DFT results

crystal  symmetry  case  method  remark  calculated bandgap [eV]  measured
SnTiBa2O6  P4/mmm  -  HSEsol  -  3.95  -
cubic NbNaO3  -  -  HSE06@PBE  -  3.58  optical gap 3.29 eV (cubic, powder, polymerised gel synthesis, UV-visible absorption)
NbMo2CN2  Pm  -3.6% biaxial strain parallel to (001), zero out-of-plane strain  PBE  -  0.00  -
ZnMg6S7  R-3m  -2.25% isotropic strain within the (0001) plane  HSE06  -  2.85  -
ZnPbSSe  Pmm2  -  r²SCAN  -  0.68  -
Sb2As2Se3Te3  Pm  -  PBE+D3(BJ)  -  0.15  -
ordered Ga0.5Al0.5N  P3m1  P3m1 ordering, 25% unlike pairs  HSE06@PBE  -  3.72  -
Fe2RhCo  P4/mmm  +2.25% shear strain between [100] and [001]  PW91  -  0.00  -
BaSrHfPbO6  Pmmm  on the lattice of BaSrHfTiO6  PBEsol  -  2.72  -
ScLiAg2Cl6  Fm-3m  -  PBEsol  -  1.50  -
KFeSe2  C2/c  -  PBEsol  -  0.28  -
AgInSeTe  I212121  -1.6% biaxial strain in the (001) plane  PBE  -  0.00  -
MoWSeTe3  P3m1  -0.8% isotropic strain within the (0001) plane  rev-vdW-DF2  -  0.66  -
CrCuOS  Pm  shear strain of +1.2% between the [010] and [100] directions  PBE  doubtful: the cell may not be fully relaxed  0.72  -
PbSe  Fm-3m  cell parameters taken from PbS  LDA  -  0.00  unstrained PbSe (halite, Fm-3m): band gap 0.27 eV
GaS  P6_3/mmc  wurtzite input cell  PBEsol  -  0.00  GaS (layered hexagonal, P63/mmc): band gap 2.52 eV (photoconductivity spectroscopy)